Calculated properties

Crystal; Symmetry; System; Functional; Remark; Result; experiment
monocalcium aluminate; P6322; -; MVS; -; calculated smallest direct gap 4.358 eV; -
rock-salt lead selenide; -; -; M11; -; calculated smallest direct gap 4.824 eV; smallest direct gap 0.29 eV (rocksalt, 300 K, direct)
RbI2; I4/mmm; -; evGW0@PBEsol; -; calculated smallest direct gap 4.001 eV; -
CdZn2S3; P31m; -; r2SCAN; -; calculated smallest direct gap 2.180 eV; -
PdV2O6; P-1; on the lattice of CuV2O6; TPSSh; -; calculated smallest direct gap 1.865 eV; -
scheelite-type barium molybdate; -; +2.4% uniaxial strain parallel to [100]; PBEsol+U; -; calculated smallest direct gap 4.276 eV; BaMoO4 (I41/a): optical gap 4.43 eV (at an unstated temperature, by optical absorption, on a single crystal)
Rb2ZrCl2Br4; C2/m; -2% uniaxial strain parallel to [010]; LDA; -; calculated smallest direct gap 2.720 eV; -
lithium boron nitride; P42/mnm; P = 15 GPa; HSE06; -; calculated smallest direct gap 5.370 eV; -
HgAlSeI; P3m1; same cell size and shape as HgAlTeI; DD-RSH-CAM; -; calculated smallest direct gap 2.166 eV; -
columbite-type tin dioxide; -; (001) in-plane biaxial strain of +0.8%; LDA (VWN); -; calculated smallest direct gap 1.193 eV; SnO2 (Pbcn): band gap 3.74 eV (film, optical transmission)
Cd8S6SeTe; R3m; -; HSE06; -; calculated smallest direct gap 0.529 eV; -
orthorhombic lanthanum indate; -; -2.25% uniaxial strain parallel to [100]; mBEEF; -; calculated smallest direct gap 3.524 eV; -
YGa4AlAs6 (yttrium gallium aluminum arsenide); P3m1; -; r2SCAN; -; calculated smallest direct gap 0.919 eV; -
α-cadmium sulphate; Pmn21; P = 8 GPa; r2SCAN+rVV10; -; calculated smallest direct gap 4.791 eV; -
InAl2NAs2; Imm2; -; HSE06; -; calculated smallest direct gap 0.849 eV; -
potassium nitrate; R32; -; MS-B86bl; -; calculated smallest direct gap 3.668 eV; -
calcium pyrotantalate; P-1; same cell size and shape as Ca2V2O7; r2SCAN; -; calculated smallest direct gap 4.846 eV; -
Al2Se5 (aluminum selenide); I4/m; (001) in-plane biaxial strain of +1%; HISS; -; calculated smallest direct gap 2.820 eV; -
HfZrPtSe6 (hafnium zirconium platinum selenide); P3m1; (0001) in-plane biaxial strain of -0.5%; sX-LDA; doubtful: the gap is so narrow that the bands may be crossed or inverted; calculated smallest direct gap 1.140 eV; -
ilmenite cadmium metastannate; -; -; PBE0; -; calculated smallest direct gap 3.571 eV; band gap 3.07 eV (ilmenite)
Sc3In2Al2N7 (scandium indium aluminum nitride); R-3m; (0001) in-plane biaxial strain of -2%; HSE06; -; "calculated smallest direct gap 2.155 eV; energy relative to the unstrained cell 14.85 meV/atom; mean in-plane stress, positive in tension -11.45 GPa"; -
RbKAgAs (rubidium potassium silver arsenide); P21/m; -; DD-PBE0; -; calculated smallest direct gap 2.072 eV; -
Ca3BN3; P4/mmm; -; MS0; -; calculated smallest direct gap 0.757 eV; -
CsTlK2I4 (cesium thallium potassium iodide); P2/m; -; HSE06; -; calculated smallest direct gap 4.324 eV; -